Relaxed structures from a DFT study of Sc on Al's site in AlSb (F-43m)

They can include metastable forms and reference structures, such as a clean host or a free molecule. Learned potentials proposed many of the starting structures, and made any amorphous part.

A periodic cell (Al26Sb27Sc), relaxed in r2SCAN+rVV10 with forces of up to 0.14 eV/Å left:
54
Lattice="9.2372 0 -9.2372 0 9.2372 -9.2372 9.2372 9.2372 0" pbc="T T T"
Sb 10.782 10.808 -16.935
Sb 13.839 13.842 -16.934
Sb 16.826 16.847 -16.82
Al 9.242 6.136 -15.357
Al 12.314 9.268 -15.398
Al 15.397 12.319 -15.394
Sb 10.781 7.714 -13.858
Sb 13.853 10.787 -13.858
Sb 10.778 13.841 -13.873
Sb 13.854 16.94 -13.856
Sb 7.703 10.791 -13.848
Sb 16.934 13.847 -13.841
Al 9.242 3.094 -12.316
Al 6.159 6.161 -12.313
Al 12.32 6.172 -12.317
Al 9.235 9.239 -12.313
Al 15.393 9.268 -12.318
Al 12.316 12.318 -12.316
Sb 10.894 16.846 -10.881
Sb 10.784 4.632 -10.778
Sb 7.697 7.699 -10.776
Sb 13.862 7.712 -10.777
Sb 4.63 10.79 -10.772
Sb 10.778 10.781 -10.777
Sb 16.913 10.836 -10.793
Sb 13.87 13.845 -10.776
Sb 7.708 13.868 -10.768
Sc 9.218 18.334 -9.256
Al 6.154 3.092 -9.227
Al 12.315 3.083 -9.238
Al 3.118 6.134 -9.228
Al 15.362 6.134 -9.236
Al 9.237 6.159 -9.237
Al 6.162 9.238 -9.236
Al 12.314 9.238 -9.236
Al 9.24 12.314 -9.234
Sb 7.695 4.631 -7.69
Sb 4.618 7.712 -7.691
Sb 10.777 7.7 -7.698
Sb 7.698 10.781 -7.695
Sb 13.846 10.789 -7.699
Sb 10.772 13.867 -7.7
Al 3.074 3.091 -6.157
Al 9.24 3.082 -6.163
Al 6.159 6.171 -6.151
Al 12.315 6.159 -6.16
Al 9.24 9.238 -6.159
Al 6.129 0.03 -6.127
Sb 4.619 4.626 -4.617
Sb 7.699 7.713 -4.61
Sb 10.771 10.788 -4.622
Al 3.11 0.03 -3.105
Al 6.165 3.094 -3.074
Al 9.242 6.133 -3.112

A periodic cell (Al26Sb27Sc, charge -2), relaxed in r2SCAN+rVV10 with forces of up to 0.17 eV/Å left:
54
Lattice="9.2372 0 -9.2372 0 9.2372 -9.2372 9.2372 9.2372 0" pbc="T T T"
Sb 16.956 16.863 -16.956
Sb 13.839 13.872 -16.929
Sb 10.86 10.888 -16.848
Al 9.237 12.332 -15.37
Al 15.387 12.321 -15.389
Al 15.431 18.403 -15.428
Sb 10.763 7.696 -13.871
Sb 7.685 10.771 -13.879
Sb 13.853 10.771 -13.86
Sb 10.78 13.877 -13.864
Sb 16.93 13.879 -13.85
Sb 13.855 16.965 -13.856
Al 6.154 6.164 -12.319
Al 12.317 6.172 -12.311
Al 9.234 9.236 -12.327
Al 6.148 12.287 -12.33
Al 12.323 12.32 -12.325
Al 9.25 15.356 -12.302
Al 12.283 18.403 -12.278
Sb 16.837 10.914 -10.878
Sb 10.783 4.634 -10.778
Sb 7.697 7.713 -10.777
Sb 13.876 7.696 -10.758
Sb 4.599 10.771 -10.791
Sb 10.784 10.782 -10.785
Sb 7.691 13.834 -10.785
Sb 13.865 13.872 -10.781
Sb 10.762 16.863 -10.746
Sc 9.221 0.123 -9.252
Al 6.132 3.099 -9.226
Al 9.236 6.157 -9.236
Al 6.149 9.237 -9.238
Al 12.327 9.235 -9.235
Al 3.1 12.327 -9.24
Al 9.24 12.302 -9.235
Al 6.167 15.347 -9.223
Al 12.309 15.347 -9.241
Sb 7.694 4.634 -7.689
Sb 4.606 7.695 -7.713
Sb 10.775 7.713 -7.697
Sb 7.692 10.783 -7.688
Sb 13.878 10.768 -7.682
Sb 10.792 13.828 -7.681
Al 6.161 6.172 -6.156
Al 12.317 6.164 -6.154
Al 3.085 9.232 -6.154
Al 9.232 15.355 -6.169
Al 3.1 3.045 -6.135
Al 9.241 9.237 -6.144
Sb 4.622 4.634 -4.615
Sb 7.715 7.698 -4.598
Sb 10.791 10.769 -4.591
Al 0.009 3.104 -3.108
Al 6.148 9.236 -3.087

A periodic cell (Al26Sb27Sc, charge -2, atomic moments summing to 0.6 μB), relaxed in r2SCAN+rVV10 with forces of up to 0.13 eV/Å left:
54
Lattice="9.2372 0 -9.2372 0 9.2372 -9.2372 9.2372 9.2372 0" pbc="T T T"
Al 12.331 12.331 -18.462
Sb 13.859 13.864 -16.939
Sb 16.925 16.865 -16.896
Sb 10.861 10.867 -16.846
Al 9.248 12.332 -15.382
Al 15.382 12.318 -15.384
Al 12.322 15.377 -15.391
Al 15.408 18.431 -15.405
Sb 10.771 7.695 -13.863
Sb 7.694 10.775 -13.872
Sb 13.845 10.767 -13.862
Sb 10.777 13.858 -13.856
Sb 16.933 13.864 -13.855
Sb 13.852 16.952 -13.855
Al 9.232 3.102 -12.335
Al 12.319 6.177 -12.306
Al 9.238 9.24 -12.323
Al 6.152 12.294 -12.319
Al 12.326 12.319 -12.331
Al 9.249 15.381 -12.315
Al 15.388 15.383 -12.318
Al 12.299 18.427 -12.3
Sb 16.849 10.871 -10.88
Sb 10.782 4.623 -10.778
Sb 7.692 7.704 -10.78
Sb 13.874 7.703 -10.761
Sb 4.598 10.771 -10.78
Sb 10.786 10.781 -10.783
Sb 7.697 13.852 -10.784
Sb 13.852 13.861 -10.771
Sb 10.779 16.88 -10.791
Al 15.387 12.335 -9.252
Al 12.302 15.383 -9.25
Sc 9.219 0.075 -9.235
Al 9.236 6.156 -9.234
Al 6.151 9.238 -9.235
Al 12.325 9.24 -9.235
Al 9.236 12.305 -9.238
Al 6.175 15.384 -9.229
Sb 7.694 4.621 -7.689
Sb 4.607 7.693 -7.707
Sb 10.783 7.702 -7.691
Sb 7.689 10.78 -7.687
Sb 13.88 10.776 -7.693
Sb 10.785 13.842 -7.69
Al 6.165 6.176 -6.159
Al 3.077 9.229 -6.161
Al 9.239 15.37 -6.157
Al 3.094 3.055 -6.146
Al 9.236 9.239 -6.149
Sb 4.621 4.632 -4.614
Sb 7.71 7.7 -4.603
Sb 10.782 10.772 -4.599
Al 6.155 9.237 -3.091

A periodic cell (Al26Sb27Sc, charge -1, atomic moments summing to 0.4 μB), relaxed in r2SCAN+rVV10 with forces of up to 0.13 eV/Å left:
54
Lattice="9.2372 0 -9.2372 0 9.2372 -9.2372 9.2372 9.2372 0" pbc="T T T"
Sb 10.828 10.846 -16.881
Sb 13.833 13.851 -16.934
Sb 16.891 16.853 -16.895
Al 12.32 9.244 -15.393
Al 9.239 12.32 -15.387
Al 15.388 12.318 -15.391
Al 15.4 18.441 -15.395
Sb 10.767 7.702 -13.865
Sb 7.689 10.782 -13.865
Sb 13.851 10.771 -13.86
Sb 10.776 13.855 -13.87
Sb 13.856 16.947 -13.856
Sb 16.934 13.86 -13.85
Al 6.159 6.158 -12.316
Al 12.317 6.18 -12.309
Al 9.234 9.243 -12.323
Al 15.386 9.249 -12.322
Al 12.32 12.318 -12.322
Al 9.254 15.363 -12.319
Al 12.317 18.441 -12.31
Sb 16.864 10.88 -10.852
Sb 10.781 4.631 -10.778
Sb 7.698 7.707 -10.777
Sb 13.869 7.705 -10.76
Sb 4.611 10.783 -10.786
Sb 10.781 10.781 -10.779
Sb 7.7 13.852 -10.775
Sb 13.868 13.856 -10.777
Sb 10.825 16.855 -10.809
Sc 18.452 9.242 -9.257
Al 6.146 3.094 -9.229
Al 9.239 6.161 -9.234
Al 6.153 9.244 -9.241
Al 12.325 9.245 -9.229
Al 9.24 12.31 -9.235
Al 6.146 15.356 -9.222
Al 12.329 15.359 -9.242
Sb 7.697 4.631 -7.69
Sb 4.613 7.702 -7.708
Sb 10.777 7.71 -7.695
Sb 7.695 10.781 -7.692
Sb 13.868 10.782 -7.683
Sb 10.781 13.849 -7.691
Al 6.166 6.18 -6.155
Al 12.314 6.157 -6.157
Al 9.23 15.366 -6.151
Al 3.089 3.075 -6.146
Al 9.242 9.244 -6.146
Sb 4.622 4.64 -4.615
Sb 7.713 7.705 -4.599
Sb 10.79 10.78 -4.604
Al 0.006 3.097 -3.096
Al 6.156 3.077 -3.082
Al 3.083 3.081 0

A periodic cell (Al26Sb27Sc, charge -1, atomic moments summing to 0.5 μB), relaxed in r2SCAN+rVV10 with forces of up to 0.23 eV/Å left:
54
Lattice="9.2372 0 -9.2372 0 9.2372 -9.2372 9.2372 9.2372 0" pbc="T T T"
Al 12.195 12.19 -18.413
Al 15.29 15.345 -18.26
Sb 10.508 10.55 -17.184
Sb 13.769 13.723 -16.884
Sb 16.948 16.967 -16.904
Al 12.201 9.344 -15.492
Al 9.28 12.193 -15.498
Al 9.223 6.185 -15.355
Al 6.154 9.224 -15.363
Al 12.333 15.37 -15.365
Al 15.416 12.306 -15.334
Sb 13.829 10.745 -13.868
Sb 10.813 13.725 -13.927
Sb 10.796 7.74 -13.838
Sb 7.703 10.803 -13.828
Sb 16.952 13.858 -13.808
Sb 13.863 16.921 -13.827
Al 9.45 15.348 -12.397
Al 6.179 6.167 -12.277
Al 12.348 6.229 -12.269
Al 3.099 9.228 -12.293
Al 9.245 9.257 -12.292
Al 12.364 12.307 -12.282
Al 6.183 12.372 -12.279
Al 9.249 3.098 -12.245
Al 15.463 9.467 -12.224
Sb 4.638 10.807 -10.751
Sb 10.826 4.656 -10.739
Sb 7.719 7.716 -10.738
Sb 13.906 7.756 -10.693
Sb 10.791 10.796 -10.737
Sb 13.882 13.864 -10.742
Sb 7.733 13.95 -10.729
Sb 10.79 16.972 -10.733
Sb 17.147 10.811 -10.536
Al 6.2 3.103 -9.202
Al 3.105 6.19 -9.224
Al 9.257 6.164 -9.2
Al 6.17 9.259 -9.208
Al 12.341 9.277 -9.162
Al 9.273 12.36 -9.186
Sb 4.627 7.745 -7.651
Sb 10.802 7.707 -7.653
Sb 7.727 10.794 -7.663
Sb 10.804 13.906 -7.652
Sb 7.716 4.659 -7.629
Sb 13.88 10.827 -7.641
Al 3.108 3.135 -6.109
Al 6.19 6.23 -6.098
Al 9.301 9.277 -6.109
Sb 4.646 4.687 -4.569
Sb 10.818 10.83 -4.567
Sb 7.77 7.757 -4.541
Sc 7.893 7.885 -1.322

A periodic cell (Al63Sb64Sc, charge -1, atomic moments summing to 0.4 μB), relaxed in r2SCAN+rVV10:
128
Lattice="-12.3163 0 12.3163 0 12.3163 12.3163 -12.3163 12.3163 0" pbc="T T T"
Al -3.105 3.103 0.003
Al -6.157 6.154 0.005
Al -6.148 3.072 3.084
Al -0.005 3.099 3.1
Sb -4.619 4.627 4.624
Sb -7.699 7.707 4.616
Sb -10.788 10.775 4.603
Sb -13.867 13.85 4.603
Al -3.08 3.067 6.149
Al -9.245 9.247 6.15
Al -12.326 12.313 6.143
Al -9.234 3.071 6.171
Al -6.157 6.17 6.16
Al -6.159 12.31 6.16
Al -9.241 15.384 6.154
Al -12.318 18.465 6.162
Sb -7.695 4.629 7.698
Sb -10.774 7.702 7.69
Sb -4.611 7.703 7.706
Sb -13.861 10.775 7.688
Sb -7.698 10.771 7.7
Sb -10.783 13.843 7.692
Sb -16.943 13.855 7.688
Sb -13.86 16.924 7.694
Al -12.316 3.105 9.211
Al -6.166 3.07 9.232
Al -9.236 6.166 9.239
Al -12.318 9.238 9.229
Al -6.149 9.244 9.247
Al -15.403 12.311 9.228
Al -9.236 12.314 9.238
Al -12.318 15.385 9.234
Al -6.157 15.389 9.241
Al -15.39 18.464 9.241
Al -9.236 18.467 9.235
Al -12.303 21.52 9.231
Sb -10.778 4.631 10.775
Sb -13.859 7.706 10.774
Sb -7.69 7.702 10.778
Sb -16.942 10.775 10.77
Sb -10.774 10.769 10.777
Sb -4.606 10.775 10.79
Sb -13.857 13.844 10.775
Sb -7.691 13.847 10.784
Sb -20.025 13.851 10.762
Sb -16.939 16.924 10.771
Sb -10.774 16.922 10.775
Sb -13.852 20.001 10.781
Sc -12.32 0.045 12.311
Al -9.217 3.096 12.309
Al -12.317 6.166 12.317
Al -15.402 9.239 12.315
Al -9.229 9.236 12.323
Al -18.487 12.313 12.304
Al -12.315 12.307 12.319
Al -6.146 12.314 12.328
Al -15.398 15.385 12.314
Al -9.231 15.388 12.321
Al -18.476 18.463 12.311
Al -12.315 18.459 12.318
Al -15.408 21.514 12.333
Al -9.226 21.515 12.3
Sb -20.025 10.773 13.842
Sb -16.94 13.843 13.849
Sb -20.001 16.939 13.847
Sb -13.858 4.631 13.857
Sb -16.938 7.702 13.861
Sb -10.772 7.701 13.864
Sb -13.856 10.771 13.863
Sb -7.691 10.777 13.864
Sb -10.773 13.848 13.861
Sb -4.607 13.853 13.869
Sb -23.007 13.954 13.944
Sb -13.858 16.923 13.859
Sb -7.691 16.929 13.863
Sb -16.96 19.992 13.857
Sb -10.778 20.001 13.856
Sb -13.912 23.011 13.903
Al -15.393 6.164 15.4
Al -18.479 9.248 15.389
Al -12.311 9.236 15.407
Al -21.534 12.32 15.41
Al -15.395 12.316 15.4
Al -9.227 12.314 15.407
Al -18.479 15.384 15.39
Al -12.313 15.389 15.401
Al -21.553 18.459 15.395
Al -15.399 18.468 15.395
Al -9.236 18.467 15.398
Al -18.478 21.54 15.403
Al -12.332 21.521 15.401
Al -15.408 24.588 15.407
Sb -13.853 7.7 16.946
Sb -16.931 10.772 16.94
Sb -10.77 10.778 16.945
Sb -20 13.847 16.947
Sb -13.849 13.848 16.944
Sb -7.689 13.861 16.945
Sb -23.099 16.941 16.95
Sb -16.937 16.921 16.93
Sb -10.771 16.928 16.942
Sb -20.016 20 16.934
Sb -13.857 19.998 16.947
Sb -16.956 23.086 16.952
Al -15.385 9.243 18.486
Al -12.308 12.314 18.49
Al -15.394 15.39 18.476
Al -18.476 18.458 18.473
Al -12.315 18.472 18.471
Al -21.548 21.54 18.474
Al -15.401 21.542 18.472
Al -18.476 24.62 18.474
Sb -13.846 10.777 20.031
Sb -16.951 13.854 20
Sb -10.766 13.851 20.03
Sb -20.018 16.92 20.013
Sb -13.854 16.95 19.997
Sb -23.093 19.997 19.999
Sb -16.937 20.003 20.01
Sb -19.996 23.085 19.995
Al -15.417 12.325 21.537
Al -18.474 21.54 21.547
Al -21.54 24.588 21.542
Al -15.395 18.469 21.554
Sb -13.949 13.967 22.998
Sb -23.039 23.01 23.042
Sb -16.95 16.948 23.097
Sb -19.994 19.993 23.091

A periodic cell (Al63Sb64Sc), relaxed in r2SCAN+rVV10:
128
Lattice="-12.3163 0 12.3163 0 12.3163 12.3163 -12.3163 12.3163 0" pbc="T T T"
Al -6.152 6.157 0.009
Al -6.158 3.087 3.087
Al -0.01 3.089 3.091
Al -9.238 6.171 3.081
Al -9.219 12.313 3.096
Sb -4.619 4.631 4.623
Sb -7.698 7.712 4.619
Sb -10.786 10.78 4.618
Sb -13.868 13.855 4.621
Al -0.004 6.148 6.147
Al -6.156 0.004 6.16
Al -9.234 3.09 6.161
Al -3.08 3.089 6.161
Al -12.312 6.158 6.166
Al -6.158 6.172 6.159
Al -15.398 9.234 6.167
Al -9.24 9.247 6.159
Al -12.324 12.318 6.161
Al -6.157 12.307 6.157
Al -9.24 15.386 6.154
Sb -7.694 4.631 7.699
Sb -10.778 7.708 7.699
Sb -4.617 7.709 7.701
Sb -13.861 10.78 7.703
Sb -7.702 10.784 7.702
Sb -16.934 13.864 7.696
Sb -10.785 13.86 7.699
Sb -13.857 16.942 7.703
Al -12.319 3.1 9.217
Al -6.155 3.087 9.235
Al -15.392 6.161 9.246
Al -9.236 6.17 9.236
Al -3.077 6.169 9.239
Al -18.466 9.232 9.236
Al -12.316 9.245 9.242
Al -6.158 9.247 9.239
Al -15.394 12.326 9.239
Al -9.239 12.327 9.239
Al -3.1 12.316 9.218
Al -12.315 15.404 9.242
Al -6.158 15.392 9.239
Al -9.231 18.465 9.233
Sb -10.776 4.626 10.77
Sb -13.85 7.702 10.782
Sb -7.697 7.707 10.777
Sb -16.926 10.775 10.773
Sb -10.775 10.787 10.779
Sb -4.619 10.78 10.785
Sb -20.007 13.853 10.767
Sb -13.852 13.863 10.78
Sb -7.697 13.86 10.784
Sb -16.928 16.939 10.774
Sb -10.77 16.938 10.782
Sb -13.851 20.017 10.782
Al -9.223 3.089 12.304
Al -12.314 6.158 12.319
Al -6.167 6.15 12.307
Al -15.389 9.242 12.32
Al -9.238 9.243 12.317
Al -18.467 12.315 12.309
Al -12.313 12.324 12.321
Al -6.162 12.317 12.323
Al -15.39 15.403 12.318
Al -9.233 15.401 12.324
Al -3.103 15.414 12.319
Al -12.313 18.474 12.321
Al -15.429 21.519 12.322
Sc -12.322 24.588 12.311
Sb -20.011 10.779 13.848
Sb -16.927 13.854 13.849
Sb -20.009 16.932 13.845
Sb -13.863 4.625 13.858
Sb -16.933 7.708 13.858
Sb -10.777 7.703 13.856
Sb -13.85 10.784 13.86
Sb -7.702 10.779 13.863
Sb -23.032 13.914 13.915
Sb -10.773 13.863 13.863
Sb -4.626 13.858 13.864
Sb -13.851 16.937 13.863
Sb -7.697 16.943 13.866
Sb -16.959 19.988 13.86
Sb -10.778 20.023 13.856
Sb -13.951 23.005 13.945
Al -9.242 6.148 15.387
Al -15.396 6.169 15.399
Al -18.472 9.247 15.396
Al -12.311 9.243 15.399
Al -6.166 9.231 15.396
Al -15.389 12.323 15.398
Al -9.234 12.324 15.402
Al -3.116 12.312 15.427
Al -18.476 15.386 15.387
Al -12.312 15.401 15.404
Al -15.402 18.466 15.4
Al -12.326 21.524 15.427
Sb -13.852 7.705 16.936
Sb -16.925 10.779 16.935
Sb -10.77 10.781 16.939
Sb -20.001 13.849 16.944
Sb -13.849 13.858 16.941
Sb -7.695 13.865 16.942
Sb -23.097 16.93 16.935
Sb -16.94 16.921 16.933
Sb -10.771 16.945 16.938
Sb -20.017 19.999 16.93
Sb -13.865 19.992 16.956
Sb -16.955 23.082 16.953
Al -15.389 9.242 18.479
Al -12.309 12.318 18.479
Al -15.396 15.393 18.476
Al -18.476 18.464 18.473
Al -21.55 21.546 18.468
Sb -13.847 10.778 20.019
Sb -16.948 13.854 20.002
Sb -10.771 13.863 20.014
Sb -20.014 16.922 20.009
Sb -13.861 16.948 20.005
Sb -23.087 19.986 19.991
Sb -16.935 20.002 20.014
Sb -19.995 23.082 19.996
Al -9.205 12.313 21.518
Al -24.623 21.518 21.522
Sb -13.924 13.923 23.028
Sb -23.001 23.005 23.001
Sb -16.947 16.945 23.094
Sb -19.993 19.992 23.088
Al -21.52 21.523 24.626

A periodic cell (Al63Sb64Sc, charge -1, atomic moments summing to 0.2 μB), relaxed in r2SCAN+rVV10 with forces of up to 0.11 eV/Å left:
128
Lattice="-12.3163 0 12.3163 0 12.3163 12.3163 -12.3163 12.3163 0" pbc="T T T"
Al -6.164 6.162 0.011
Al -6.147 3.076 3.084
Al -9.232 6.151 3.086
Sb -4.618 4.631 4.622
Sb -7.698 7.706 4.617
Sb -10.781 10.774 4.607
Sb -13.856 13.85 4.608
Al -3.082 3.073 6.148
Al -12.309 6.161 6.149
Al -12.318 12.312 6.149
Al -9.234 3.078 6.171
Al -6.157 6.173 6.16
Al -9.243 9.245 6.151
Al -3.074 9.241 6.169
Al -6.16 12.305 6.16
Al -9.24 15.384 6.156
Al -12.322 18.471 6.168
Sb -7.696 4.633 7.699
Sb -10.775 7.702 7.689
Sb -4.614 7.701 7.705
Sb -13.86 10.774 7.687
Sb -7.697 10.766 7.7
Sb -10.777 13.842 7.695
Sb -16.938 13.855 7.694
Sb -13.859 16.92 7.697
Al -12.325 3.113 9.216
Al -6.168 3.076 9.233
Al -15.391 6.153 9.241
Al -9.24 6.17 9.24
Al -12.317 9.239 9.229
Al -6.151 9.243 9.245
Al -15.398 12.312 9.231
Al -9.236 12.308 9.239
Al -3.102 12.326 9.222
Al -12.316 15.382 9.235
Al -6.158 15.389 9.241
Al -15.398 18.462 9.236
Al -9.237 18.457 9.237
Al -12.318 21.52 9.222
Sb -10.778 4.63 10.774
Sb -13.858 7.706 10.774
Sb -7.69 7.701 10.777
Sb -16.94 10.773 10.769
Sb -10.774 10.766 10.777
Sb -4.609 10.777 10.782
Sb -13.856 13.843 10.777
Sb -7.695 13.845 10.78
Sb -20.021 13.855 10.776
Sb -16.937 16.921 10.773
Sb -10.775 16.917 10.777
Sb -13.859 19.992 10.778
Sc -12.312 0.011 12.301
Al -15.42 3.112 12.311
Al -9.222 3.106 12.32
Al -12.317 6.169 12.316
Al -6.151 6.156 12.309
Al -15.401 9.24 12.316
Al -9.231 9.236 12.322
Al -18.48 12.313 12.311
Al -12.314 12.305 12.319
Al -6.152 12.313 12.321
Al -15.399 15.384 12.315
Al -9.232 15.386 12.32
Al -12.316 18.455 12.318
Al -15.412 21.524 12.322
Al -9.22 21.519 12.318
Sb -19.992 16.948 13.85
Sb -13.855 4.629 13.855
Sb -16.939 7.705 13.862
Sb -10.773 7.7 13.86
Sb -20.021 10.777 13.852
Sb -13.856 10.77 13.862
Sb -7.692 10.776 13.863
Sb -16.936 13.843 13.854
Sb -10.775 13.848 13.859
Sb -23.021 13.935 13.932
Sb -4.61 13.854 13.855
Sb -13.857 16.917 13.857
Sb -7.693 16.925 13.863
Sb -16.941 19.991 13.858
Sb -10.777 19.992 13.859
Sb -13.925 23.019 13.921
Al -12.312 3.107 15.417
Al -15.392 6.169 15.398
Al -18.478 9.248 15.395
Al -12.312 9.236 15.404
Al -21.538 12.322 15.414
Al -15.396 12.312 15.401
Al -9.234 12.315 15.402
Al -18.475 15.387 15.391
Al -12.313 15.389 15.402
Al -21.557 18.463 15.391
Al -15.399 18.457 15.396
Al -18.477 21.538 15.396
Al -12.324 21.524 15.409
Al -15.418 24.613 15.415
Sb -13.853 7.7 16.946
Sb -16.931 10.77 16.941
Sb -10.772 10.777 16.944
Sb -19.997 13.848 16.947
Sb -13.852 13.848 16.939
Sb -7.696 13.86 16.94
Sb -16.936 16.919 16.933
Sb -10.769 16.926 16.939
Sb -20.017 19.996 16.933
Sb -13.861 19.991 16.939
Sb -16.952 23.077 16.949
Sb -23.094 16.95 16.958
Al -12.314 12.315 18.484
Al -6.16 12.312 18.474
Al -15.395 15.389 18.474
Al -18.476 18.457 18.473
Al -21.553 21.539 18.473
Al -15.398 21.539 18.475
Sb -13.854 10.779 20.026
Sb -16.952 13.851 19.996
Sb -10.778 13.858 20.023
Sb -20.015 16.918 20.013
Sb -13.854 16.955 19.987
Sb -23.09 19.993 20.008
Sb -16.934 19.994 20.012
Sb -20.001 23.08 20
Al -18.472 21.539 21.55
Al -21.534 24.619 21.532
Sb -13.936 13.944 23.016
Sb -23.013 23.002 23.015
Sb -16.959 16.957 23.094
Sb -20.007 19.993 23.089

A periodic cell (Al26Sb27Sc, charge -1, atomic moments summing to 0.4 μB), relaxed in r2SCAN+rVV10 with forces of up to 0.16 eV/Å left:
54
Lattice="9.2372 0 -9.2372 0 9.2372 -9.2372 9.2372 9.2372 0" pbc="T T T"
Al 15.345 15.332 -18.449
Sb 10.721 10.795 -16.937
Sb 13.774 13.818 -16.942
Sb 16.845 16.812 -16.873
Al 12.253 9.243 -15.431
Al 15.356 12.313 -15.402
Al 15.386 18.429 -15.383
Sb 10.745 7.688 -13.865
Sb 7.669 10.777 -13.856
Sb 13.789 10.767 -13.9
Sb 10.751 13.847 -13.877
Sb 16.906 13.851 -13.862
Sb 13.833 16.938 -13.857
Al 15.324 9.249 -12.356
Al 12.296 6.168 -12.31
Al 9.216 9.234 -12.321
Al 12.292 12.312 -12.327
Al 18.453 12.334 -12.346
Al 9.249 15.375 -12.309
Al 15.376 15.391 -12.318
Al 12.321 18.447 -12.312
Sb 16.786 10.908 -10.908
Sb 10.75 4.624 -10.784
Sb 7.673 7.703 -10.776
Sb 13.848 7.69 -10.76
Sb 4.603 10.79 -10.784
Sb 10.763 10.766 -10.771
Sb 7.699 13.866 -10.76
Sb 13.837 13.852 -10.784
Sb 10.843 16.85 -10.821
Al 12.258 3.046 -9.242
Al 9.212 6.157 -9.234
Al 6.128 9.237 -9.236
Al 12.312 9.234 -9.225
Al 9.226 12.307 -9.23
Al 15.349 12.333 -9.234
Al 12.319 15.359 -9.241
Sb 7.665 4.628 -7.691
Sb 4.595 7.693 -7.695
Sb 10.757 7.7 -7.694
Sb 7.677 10.774 -7.691
Sb 13.857 10.768 -7.677
Sb 10.771 13.845 -7.691
Al 9.213 3.075 -6.158
Al 12.294 6.148 -6.156
Al 6.144 6.174 -6.139
Al 9.224 9.237 -6.145
Al 12.308 12.299 -6.146
Al 9.213 15.355 -6.149
Sb 4.602 4.623 -4.608
Sb 7.693 7.705 -4.594
Sb 10.771 10.769 -4.598
Al 6.158 3.091 -3.066
Sc 9.095 9.175 -0.113

A periodic cell (Al26Sb27Sc, charge -1, atomic moments summing to 0.4 μB), relaxed in r2SCAN+rVV10 with forces of up to 0.16 eV/Å left:
54
Lattice="9.2372 0 -9.2372 0 9.2372 -9.2372 9.2372 9.2372 0" pbc="T T T"
Al 12.208 12.202 -18.455
Al 15.387 15.387 -18.425
Sb 10.539 10.554 -17.177
Sb 13.773 13.787 -16.973
Sb 16.826 16.819 -16.715
Al 12.211 9.281 -15.503
Al 9.272 12.208 -15.502
Al 15.339 12.3 -15.405
Al 12.298 15.349 -15.412
Al 9.259 6.113 -15.324
Al 6.13 9.266 -15.329
Sb 13.808 10.722 -13.903
Sb 10.736 13.801 -13.926
Sb 16.91 13.827 -13.87
Sb 13.843 16.914 -13.879
Sb 10.799 7.702 -13.847
Sb 7.713 10.802 -13.835
Al 3.159 9.268 -12.354
Al 12.307 12.305 -12.375
Al 9.26 3.14 -12.348
Al 12.357 6.197 -12.282
Al 9.244 9.232 -12.315
Al 15.424 9.269 -12.292
Al 6.213 12.366 -12.274
Al 9.283 15.409 -12.306
Al 15.394 15.386 -12.322
Sb 16.859 10.981 -10.859
Sb 11.019 16.825 -10.882
Sb 10.803 4.635 -10.777
Sb 7.702 7.687 -10.783
Sb 4.651 10.805 -10.77
Sb 10.784 10.79 -10.781
Sb 13.85 13.826 -10.804
Sb 13.898 7.734 -10.735
Sb 7.744 13.915 -10.731
Al 6.136 3.141 -9.217
Al 3.165 6.112 -9.21
Al 9.245 6.155 -9.235
Al 6.168 9.231 -9.238
Al 12.319 9.253 -9.231
Al 9.252 12.32 -9.227
Sb 7.707 4.635 -7.673
Sb 4.64 7.706 -7.672
Sb 10.784 7.71 -7.698
Sb 7.698 10.791 -7.695
Sb 13.867 10.795 -7.685
Sb 10.798 13.866 -7.682
Al 9.25 9.254 -6.163
Al 3.109 3.102 -6.132
Al 6.205 6.198 -6.118
Sb 4.654 4.649 -4.59
Sb 7.747 7.741 -4.58
Sb 10.796 10.793 -4.612
Sc 8.804 8.753 -0.451

A periodic cell (Al26Sb27Sc), relaxed in HSE06:
54
Lattice="9.2372 0 -9.2372 0 9.2372 -9.2372 9.2372 9.2372 0" pbc="T T T"
Sb 10.808 10.829 -16.907
Sb 13.837 13.839 -16.931
Sb 16.819 16.834 -16.814
Al 9.238 6.131 -15.355
Al 12.322 9.259 -15.39
Sb 10.779 7.71 -13.857
Sb 7.699 10.789 -13.85
Sb 13.853 10.789 -13.859
Sb 10.781 13.839 -13.875
Sb 13.855 16.936 -13.855
Sb 16.931 13.845 -13.839
Al 9.244 3.095 -12.319
Al 6.162 6.162 -12.311
Al 12.321 6.173 -12.316
Al 9.236 9.24 -12.316
Al 15.385 9.261 -12.326
Al 12.314 12.316 -12.314
Sb 10.899 16.832 -10.888
Sb 10.783 4.633 -10.78
Sb 7.7 7.704 -10.774
Sb 13.862 7.71 -10.775
Sb 4.627 10.79 -10.776
Sb 10.775 10.78 -10.773
Sb 16.888 10.851 -10.819
Sb 13.87 13.844 -10.779
Sb 7.704 13.871 -10.771
Sc 9.22 18.353 -9.254
Al 6.151 3.095 -9.226
Al 12.318 3.087 -9.242
Al 3.12 6.13 -9.231
Al 15.357 6.128 -9.233
Al 9.237 6.16 -9.236
Al 6.159 9.24 -9.237
Al 12.317 9.24 -9.235
Al 9.239 12.32 -9.235
Sb 7.695 4.633 -7.69
Sb 4.619 7.709 -7.693
Sb 10.775 7.705 -7.699
Sb 7.702 10.78 -7.698
Sb 13.85 10.788 -7.695
Sb 10.774 13.868 -7.698
Al 3.077 3.092 -6.157
Al 9.235 3.086 -6.159
Al 6.159 6.172 -6.151
Al 12.313 6.16 -6.162
Al 9.24 9.24 -6.155
Al 6.161 12.316 -6.159
Al 6.129 0.022 -6.126
Sb 4.62 4.631 -4.616
Sb 7.7 7.709 -4.61
Sb 10.777 10.788 -4.62
Al 3.11 0.022 -3.105
Al 6.164 3.094 -3.075
Al 9.244 6.128 -3.116
